Computed values

[PET-OMat-S (machine-learned potential)] galena (PbS) (Fm-3m), +1.5% uniaxial strain along [001] (remark: without LO-TO splitting): highest zone-center phonon frequency = 43 cm-1; vs measured: unstrained PbS (Fm-3m): highest zone-centre phonon = 65 cm⁻¹ (at 300 K)
[PET-MAD-S 1.6 (machine-learned potential)] GaAlN2 (P3m1, #156), P3m1 order with 12% unlike pairs: energy relative to the P3m1 order with 25% unlike pairs = 0.282 meV/atom
[DFT (PBEsol)] Cd3Zn2S5 (I4/mmm, #139) (remark: doubtful): density of states within about 0.2 eV of the Fermi level = 0.097 states/eV per atom
[DFT (PBEsol)] NaLaZr2O6 (Fm-3m, #225) (remark: doubtful): hole mass (harmonic mean over directions) = 1.390 m_e
[HSE06@PBE] SnGe3Si2N8 (Pm, #6): computed smallest direct gap = 3.476 eV
[RPBE] Fe3Ir2Co3Ga2 (P4mm, #99) (remark: doubtful: it includes the strain energy of another functional's geometry): formation energy = -0.18 eV/atom
[DFT (PBEsol)] Pb2GeSiO8 (Cmm2, #35), +1% biaxial strain in the (010) plane: energy relative to the unstrained cell = 3.306 meV/atom, mean in-plane stress, positive in tension = 4.638 GPa
[DFT (PBE)] Sr2TaSnO6 (C2/m): density of states within about 0.2 eV of the Fermi level = 0.219 states/eV per atom
[SevenNet-0 (machine-learned potential)] Ba2TiNbTe6 (P-3m1, #164): volume = 32.2 Å³/atom
[DFT (PBEsol)] Li2BeSiO4 (Pc): volume = 8.9 Å³/atom; vs measured: volume = 8.88 Å³/atom (diffraction)
[rigid-ion Morse (force field)] TiSiO4 (Cmmm), +2.4% uniaxial strain along [100]: energy relative to the unstrained cell = 5.174 meV/atom, uniaxial stress, positive in tension = 7.154 GPa
[SevenNet-0+D3(BJ) (machine-learned potential)] TaAs (I41md), -2.25% biaxial strain in the (001) plane, other dimensions held: lowest optical phonon at the zone centre (negative if imaginary) = 89.09 cm⁻¹